Computed values

formula  space group  system  functional  remark  result  measured
MgZnO2  P3m1  -  rSCAN  -  electron band mass 0.30 m_0  -
w-boron arsenide  -  (0001) in-plane biaxial strain of +2.4%  DFT-PBEsol  without LO-TO splitting  highest optical phonon frequency at Γ 686 cm⁻¹  unstrained BAs (zinc blende, F-43m): highest zone-centre phonon = 698 cm⁻¹ (single crystal, 294 K, Raman spectroscopy)
BaSrNb2O6  P4/mmm  at 5 gigapascals  WC  -  theoretical E_g 0.00 eV  -
SnBr4  P21/c  at 6 GPa  r²SCAN+D3(BJ)  -  atomic volume 27.3 A^3/atom  SnBr4 (P21/c) at ambient pressure: volume = 38.96 Å³/atom (diffraction)
CdZnSn2O6  R3  (10-10) in-plane biaxial strain of -2.25%  DFT-PBE  -  electron band mass 0.18 m_0  -
WRuCo6  P-6m2  -  DFT-PBE  -  density of states within about 0.2 eV of the Fermi energy 1.059 states/eV per atom; spin polarization near the Fermi level 15.74 %; largest on-site spin moment 0.839 μB  -
sulvanite-type copper tantalum selenide  P-43m  uniaxial strain ∥ [111]: +2.4%  DFT-PBEsol  -  electron band mass 1.07 m_0  -
HgZn3S3Se  P3m1  -  DFT-PBE  -  G_H 24.83 GPa; VRH Young's modulus 65.41 GPa; elastic tensor component C11 91.64 GPa; elastic tensor component C12 43.09 GPa; elastic tensor component C13 37.46 GPa; elastic tensor component C33 119.7 GPa  -
ReMoS4  -  isolated sheet  DFT-PBEsol  -  mean nearest-neighbour (NN) spacing 2.378 Å; vertical distance between the top and bottom atoms 3.295 Å; lattice parameter a 3.083 Å; lattice parameter b 5.459 Å; average nearest-neighbor distance at the 6-coordinate Re site 2.384 Å  -
In3GaO6  R32  (10-10) in-plane biaxial strain of +2.25%  PET-OMat-S (machine-learned potential)  -  strain energy E_s 9.176 meV atom⁻¹; direction-averaged in-plane stress σ_ip (positive for tension) 5.099 GPa  -
Hg5S3Se2  I-4m2  -  DFT (LDA)  without LO-TO splitting  highest optical phonon frequency at Γ 268 cm⁻¹  -
Zn5HgS6  P3m1  -  DFT-PBEsol  -  electron band mass 0.15 m_0  -
Ge2N2O  Cmc21  +2% biaxial strain in the (100) plane  DFT-PBE  -  longest Ge–X distance (X = first-shell neighbor) 1.864 Å; strain perpendicular to the (100) plane -0.883 %  -
YNbO4  P-4m2  at 4 GPa  rVV10  doubtful  harmonic mean of the directional hole effective masses 1.385 m_0  -
GaB5P3As3  P3m1  -  PET-OMAD-S (machine-learned potential)  -  atomic volume 13.7 A^3/atom  -
IrNi7Si8  Cm  +1% biaxial strain in the (001) plane  DFT-PBEsol  -  lattice parameter a 10.46 Å; lattice parameter b 6.720 Å; lattice constant c 5.593 Å; ρ_calc 6.993 g/cm³; mean nearest-neighbour (NN) spacing 2.290 Å; minimum first-shell distance around Ir 2.350 Å  -